| formula | space group | system | functional | remark | result | observed |
|---|---|---|---|---|---|---|
| cubic aluminum arsenide | - | +1.6% (111) biaxial strain | PBEsol | - | orientationally averaged effective hole mass (harmonic average) 0.220 m0; strain energy 5.540 meV per atom; average in-plane stress (σxx + σyy)/2 (tensile > 0) 2.401 GPa | - |
| IrCuIn₂ | P4/mmm | - | PET-OMAD-S (machine-learned potential) | - | min. optical phonon freq. at Γ (imag. as negative) 98.41 1/cm | - |
| wurtzite AlN | P63mc | - | PBEsol+D3 | - | orientationally averaged effective hole mass (harmonic average) 0.643 m0 | - |
| ScInN2 | P-4m2 | - | LDA | without LO-TO splitting | top zone-centre optical mode 602 1/cm | - |
| LuAuGe | P6₃mc | under 8 GPa pressure | PBEsol | - | directionally averaged bare plasma frequency 1.953 eV; free-carrier plasma energy in the ab plane 2.139 eV; intraband plasma energy for polarisation parallel to the c axis 1.512 eV; directionally averaged resistivity–mean free path product 66.12 10⁻¹⁶ Ω m²; basal-plane resistivity scaling figure of merit (ρ0λ) 58.75 10⁻¹⁶ Ω m²; product of resistivity and electron mean free path along the c direction 88.28 10⁻¹⁶ Ω m² | - |
| AlB2-type YB2 | P6/mmm | - | LDA | - | DOS within ~0.2 eV of EF 0.334 states/eV per atom; mean magnitude of the group velocity on the Fermi surface 5.898 10⁵ m/s | - |
| D022 vanadium trialuminide | - | +3% uniaxial deformation along [110] | PBEsol | - | volume per atom 15 Å³/atom | - |
| alpha-zirconium | - | - | CHGNet 0.3.0 (machine-learned potential) | - | volume per atom 23 Å³/atom | volume 23.28 Å³/atom (diffraction) |
| GaBPSb | P3m1 | +4.5% (0001) biaxial strain | PBE0@PBE | - | calculated lowest direct bandgap 1.416 eV | - |
| germanium disulfide-II | - | - | HSE06@PBE | - | calculated lowest direct bandgap 3.736 eV | - |
| SbIn | Pm-3m | on the lattice of RhIn | PBEsol | - | mean nearest-neighbour distance 2.762 Å; ⟨dNN⟩ (Sb site, 8-fold coordination) 2.762 Å | - |
| TiSiC₂ | R3m | +0.75% (0001) biaxial strain | PBEsol | - | unit-cell parameter a 3.193 Å; cell length c 15.92 Å; mass per unit volume 3.543 g/cm3; mean nearest-neighbour distance 1.932 Å; shortest C–neighbor distance in the first coordination shell 1.900 Å; distance from C to its farthest first-shell neighbor 2.066 Å | - |
| TiTaVC3 | I4mm | on the lattice of TiTaNbC3 | PBEsol | - | product of resistivity and electron mean free path along the c direction 8.689 10⁻¹⁶ Ω m² | - |
| tungsten mononitride (WN) | P6₃/mmc | - | PBE | - | volume per atom 10 Å³/atom | WN (P-6m2): volume 10.23 Å³/atom (diffraction) |
| Si2GeSn | Pmm2 | +2.25% biaxial strain in the (001) plane | PBEsol | without LO-TO splitting | top zone-centre optical mode 426 1/cm | - |
| HfW₃Al₂C₂ | P3m1 | - | revPBE | - | E_form -0.2 eV atom⁻¹ | - |